First-principles data

Task: estimate the TPSS result for PtAg (space group P-6m2).
Answer: formation energy from the elements 0.0 eV atom⁻¹

Task: estimate the DD-r2SCANH+SOC result for LaYO3 (space group P-6m2).
Answer: calculated bandgap energy 4.6 eV

Task: estimate the AM05 result for MgZn2Se3 (space group Imm2, no. 44).
Answer: electron effective mass 0.13 m_0

Task: estimate the PET-MAD-S 1.6 (machine-learned potential) result for Be2Nb (space group P6/mmm).
Answer: elastic stiffness constant C44 146.2 GPa, Poisson's ratio ν_H in the Hill approximation 0.211, v_L (polycrystal) 7.341 km s⁻¹, v_t (polycrystal) 4.445 km s⁻¹ and Debye characteristic temperature from elastic data 647.8 K

Q: What does DFT-HSE06 give for Si3CO8 (space group C2, no. 5)?
A: The calculated bandgap energy is 7.8 eV.

Q: What does vdW-DF3-opt2 give for SnSi2Ge (space group Cm, no. 8)?
A: The average volume per atom is 24 Å³/atom.

Task: estimate the DFT-PBEsol result for CGe2Si5 (space group P3m1, no. 156) ([11-20], [1-100] shear strain component = +2.25%).
Answer: frequency of the lowest Γ-point optical mode (negative values denote imaginary frequencies) 68.35 cm⁻¹

Q: What does DFT-HSE06 give for HfTiNbN3 (space group I4mm, no. 107)?
A: The electronic density of states near the Fermi level (within about 0.2 eV) is 0.250 states/eV per atom, the isotropic shear modulus μ (Hill approximation) is 165.2 GPa, the Young's modulus (Voigt–Reuss–Hill average) is 417.6 GPa, the elastic stiffness constant C11 is 571.6 GPa, the elastic stiffness constant C12 is 245.6 GPa and the elastic stiffness constant C13 is 118.8 GPa.

Task: estimate the DFT-PBEsol result for cadmium metastannate (space group R-3c, no. 167).
Answer: average volume per atom 12 Å³/atom

Task: estimate the DFT-HSE06 result for CaLaPdZn2 (space group C2, no. 5).
Answer: calculated bandgap energy 0.0 eV

Task: estimate the PET-MAD-S 1.6 (machine-learned potential) result for CaMgGe3 (space group Pmn21, no. 31) (remark: without LO-TO splitting).
Answer: highest Γ-point phonon frequency 317 cm⁻¹

Task: estimate the OFR2 result for HfTiN (space group P4/nmm, no. 129).
Answer: average volume per atom 13 Å³/atom

Q: What does DFT (LDA) give for Ba2MgP2 (space group Cmc21, no. 36) (remark: doubtful: it includes the strain energy of another functional's geometry)?
A: The formation energy from the elements is -1.0 eV atom⁻¹.

Task: estimate the DFT-PBEsol result for BaLiBSe3 (space group C2/m, no. 12) (under an applied pressure of 6 GPa).
Answer: average volume per atom 21 Å³/atom

Q: What does PET-MAD-S 1.6 (machine-learned potential) give for Ag3AuSe2 (space group R32) (+2% uniaxial strain along [11-20])?
A: The frequency of the lowest Γ-point optical mode (negative values denote imaginary frequencies) is 48.59 cm⁻¹.

Task: estimate the DFT-PBEsol result for WMoO4 (space group Imm2, no. 44).
Answer: formation energy from the elements -1.6 eV atom⁻¹

Q: What does DFT (LDA) give for LaCuAl6 (space group P4/mmm, no. 123)?
A: The electronic density of states near the Fermi level (within about 0.2 eV) is 0.301 states/eV per atom.

Q: What does LDA+U give for BaFeO3 (space group Pm-3m, no. 221) (under biaxial strain of -0.75% in the (001) plane)?
A: The average volume per atom is 12 Å³/atom.
Experimentally, unstrained BaFeO3 (R3m) has a volume of 13.08 Å³/atom (293 K, diffraction).

Q: What does PBEsol+SOC give for Ni3Co2Cu (space group P-3m1, no. 164) (at the lattice parameters of Ti3Co2Cu)?
A: The electronic density of states near the Fermi level (within about 0.2 eV) is 2.191 states/eV per atom, the largest single-site spin moment (m_max) is 1.974 Bohr magnetons and the maximum absolute m_orb over all atomic sites is 0.161 Bohr magnetons.

Q: What does DFT-r2SCAN give for Ca2LaNbO6 (space group R3, no. 146) (under an applied pressure of 8 GPa)?
A: The calculated bandgap energy is 4.3 eV.

Task: estimate the DFT-r2SCAN result for Ge3SiO8 (space group Cmmm, no. 65).
Answer: isotropic shear modulus μ (Hill approximation) 165.2 GPa, Young's modulus (Voigt–Reuss–Hill average) 410.7 GPa, Poisson's ratio ν_H in the Hill approximation 0.243, v_L (polycrystal) 9.169 km s⁻¹, v_t (polycrystal) 5.343 km s⁻¹ and Debye characteristic temperature from elastic data 850.2 K

Task: estimate the DFT-r2SCAN result for Pt7Ni (space group Fm-3m, no. 225) (+2% (001) biaxial strain, out-of-plane dimension fixed).
Answer: frequency of the lowest Γ-point optical mode (negative values denote imaginary frequencies) 70.05 cm⁻¹

Task: estimate the DFT (LDA) result for GaAl3P3Sb (space group Cm) (remark: doubtful: the gap is so narrow that the bands may be inverted).
Answer: electron effective mass 0.14 m_0

Task: estimate the DFT-PBEsol result for Sc5AuS8 (space group F-43m).
Answer: electron effective mass 0.34 m_0